Simulation summary

compound & space group & case & method & largest local magnetic moment (spin contribution) [μ_B] & lab value \\
\hline
FeCuCaF7 & C2/c, No. 15 & - & PBE+U & 4.410 & - \\
CuMn3F8 & P2/m, No. 10 & - & AM05 & 4.557 & - \\
ReMo2WS8 & P3m1, No. 156 & (0001) biaxial strain, ε = +2% & optB88-vdW & 0.408 & - \\
Mn4CoMgO8 & F222, No. 22 & - & r²SCAN & 3.730 & - \\
Eu3STe2 & P-3m1, No. 164 & - & HSE06 & 6.932 & - \\
NiCoF4 & Cmmm, No. 65 & [001]–[010] shear strain: +1.2% & optB88-vdW & 2.580 & - \\
Cr4Zn3O6F6 & I-43m, No. 217 & - & PBE+U & 3.060 & - \\
iron phosphorus trisulfide & C2/m, No. 12 & - & LDA & 3.495 & ordered moment = 4.52 μB (monoclinic layered, single crystal, for Fe, 2 K, single-crystal neutron diffraction) \\